DFT (PBEsol) gives Ga₂Sc₄N₃P₃ (space group P3m1) a volume of 17.6 Å³ per atom.
r2SCAN meta-GGA gives Ta₄Ga₃Al (space group Pmm2) (uniaxial [001] strain of +0.5%) a volume of 16.3 Å³ per atom.
r²SCAN+D3(BJ) gives NbSn₂PtSe₈ (space group P2/m) a volume of 24.7 Å³ per atom.
r2SCAN meta-GGA predicts that CaK₂Se₂ (space group P3̄m1) has a volume of 31.6 Å³ per atom.
HSE06+D3 predicts that S (sulfur) (space group C2/c) (-1.5% biaxial strain parallel to (100)) has a volume of 27.6 Å³ per atom. Experimentally, unstrained S (Fddd) has a volume of 25.76 Å³/atom (298 K, diffraction).
r²SCAN+D3(BJ) gives C₁₆H₈Se₃ (space group P2₁2₁2₁) a volume of 11.7 Å³ per atom.
r2SCAN meta-GGA gives CsOsBr₆ (space group R3̄m) a volume of 37.3 Å³ per atom.
DFT (PBEsol) gives Ba₄Pt₂AuZn (space group P6̄m2) (+0.8% biaxial strain parallel to (112̄0)) a volume of 37.6 Å³ per atom.
DFT (PBEsol) predicts that Fe₅PtPdNi (space group Amm2) has a volume of 12.2 Å³ per atom.
DFT (PBEsol) predicts that HfZr2Ni4Ge4 (space group Immm) (-1% uniaxial strain along [100]) has a volume of 14.6 Å³ per atom.
SevenNet-l3i5 (machine-learned potential) predicts that Sc₅Hf₃N₈ (space group R3̄m) has a volume of 11.6 Å³ per atom.
DFT (PBEsol) gives InAlP2 (space group P3m1) a volume of 22.8 Å³ per atom.
r2SCAN meta-GGA gives Ge₉Sn (space group I4̄) (+1.6% biaxial strain parallel to (001)) a volume of 24.4 Å³ per atom.
HSE06 hybrid DFT gives Ni2N (space group Pbcn) a volume of 9.3 Å³ per atom.
r2SCAN meta-GGA gives Nb₃Ru (space group Pm3̄n) (uniaxial [111] strain of +0.5%) a volume of 17.0 Å³ per atom.
MS2 predicts that Li₂GeTe₃ (space group Imm2) has a volume of 30.0 Å³ per atom.
r²SCAN+rVV10 predicts that SnIn₂Se₄ (space group R3m) (ordered R3m structure with 30% unlike-atom pairs) has a volume of 25.9 Å³ per atom.
HSE06 hybrid DFT predicts that RbNaGeF₆ (space group P312) has a volume of 17.7 Å³ per atom.
r2SCAN meta-GGA gives CsRhS₂ (space group R3̄m) a volume of 22.5 Å³ per atom.
HSE06 hybrid DFT gives Ti2Mo8AlNi (space group P-1) (at 3 GPa) a volume of 14.9 Å³ per atom.
DFT (PBEsol) predicts that Hf₃Mn₂Pd (space group P4/mmm) has a volume of 15.9 Å³ per atom.
DFT (PBEsol) predicts that Zr₂PtNiSi₄ (space group Cmc2₁) (ordered Cmc21 structure with 50% unlike-atom pairs) has a volume of 15.5 Å³ per atom.
DFT (PBEsol) gives TiNbN₂ (space group P4/mmm) (-0.8% biaxial strain parallel to (001)) a volume of 9.8 Å³ per atom.
HSE06 hybrid DFT gives Cu₃NbS₃Se (space group R3m) a volume of 21.9 Å³ per atom.